Computed values

TaInO<sub>4</sub> in I4<sub>1</sub>/a, in the unit cell of BiTaO<sub>4</sub>
functional: HISS
remark: without LO-TO splitting
ω<sub>max</sub>(Γ): 773 cm-1
observed: unstrained TaInO4 (P2/c): highest zone-centre phonon 829 cm⁻¹ (powder, Raman scattering)